GaAgSiTe$_4$ [I$\bar{4}$]; r2SCAN+rVV10; V/N 31.1 Å³ per atom
Co$_6$MgCe$_4$Ge$_6$ [Im$\bar{3}$m]; r2SCAN meta-GGA (remark: the magnetic order is undecided); largest atomic magnetic moment 1.16 μ_B; J$_s$ 0.08 T; magnitude of the spin polarisation of the Fermi-level density of states 62 %
BaLa2Se4 [I-42d]; HSE06 hybrid DFT; theoretical E$_{gap}$ 2.57 eV
Au$_4$Ba [I4/mmm]; r2SCAN meta-GGA; magnetic moment 0.00 μB/atom
NbRhO$_4$ [I4$_1$md]; DD-r2SCANH with spin-orbit coupling; theoretical E$_{gap}$ 2.28 eV
Nb$_8$TiZr [P4/mmm]; r2SCAN meta-GGA; magnetic moment 0.00 μB/atom
PaTh$_2$N$_3$H$_3$ [P$\bar{6}$2m]; the learned potential PET-MAD, at its own relaxed structure and not DFT's; volume V after geometry optimisation with a machine-learned force field 12.13 Å³ per atom; E$_f$ (MLIP energies, MLIP-relaxed geometries) -1.392 eV/atom; machine-learned force field energy above the hull of competing phases at MLFF-optimised geometries 82 meV atom⁻¹
LiSbTeO$_6$ [P312]; r2SCAN meta-GGA; static k value 12.2
MgLi$_2$Br$_4$ [I$\bar{4}$2m]; r2SCAN+rVV10; lowest optical phonon frequency ω$_{opt}$(Γ) 56 1/cm; maximum zone-center phonon frequency with LO-TO splitting 385 1/cm; mean polar phonon frequency 210 1/cm
arsenic dioxide (AsO$_2$) [Pnma]; HSE06 hybrid DFT; formation energy from the elements -1.16 eV/atom; vs measured: As2O4 (phase not stated): formation enthalpy -734.3 kJ/mol (298 K)
InCa$_2$SbTe$_4$ [Cmmm]; rev-vdW-DF2; formation energy from the elements -0.93 eV/atom
Ta$_4$Li$_3$KO$_{12}$ [Im$\bar{3}$]; r2SCAN+rVV10; theoretical minimum direct energy gap 3.61 eV
ThAu2 [P6/mmm]; r2SCAN meta-GGA; formation energy from the elements -0.78 eV/atom
calcium pyroborate (Ca$_2$B$_2$O$_5$) [P2$_1$/c]; DD-r2SCANH; theoretical E$_{gap}$ 8.65 eV
NbRuAs [P63mc]; r2SCAN meta-GGA; formation energy from the elements -0.41 eV/atom
NbK$_3$S$_4$ [I$\bar{4}$3m]; r2SCAN+D3; formation energy from the elements -1.43 eV/atom
K2Zn(SeO3)2 [R-3m]; r2SCAN+rVV10 (remark: without LO-TO splitting); maximum zone-center phonon frequency (no LO-TO splitting) 826 1/cm
Zr2PdN [Cmcm]; r2SCAN meta-GGA; formation energy from the elements -1.28 eV/atom
Pb2ZrTiO6 [Cm]; HSE06 hybrid DFT; theoretical E$_{gap}$ 3.85 eV
ThAcPTe [R3m]; r2SCAN meta-GGA; theoretical E$_{gap}$ 0.00 eV
ZrBeZn [P63/mmc]; r2SCAN meta-GGA; magnetic moment 0.00 μB/atom
Ba2FeNbO6 [P4/mmm]; r2SCAN meta-GGA; V/N 13.4 Å³ per atom
copper(II) sulfide (CuS) [R$\bar{3}$m]; DFT (PBEsol); V/N 16.6 Å³ per atom; vs measured: CuS (P63/mmc): volume 16.96 Å³/atom (295 K, diffraction)
copper(I) chloride (CuCl) [Fm$\bar{3}$m]; a constant relaxation time in r2SCAN with spin-orbit coupling; S (p-type, 10²¹ cm⁻³, 600 K, constant τ) 259 uV/K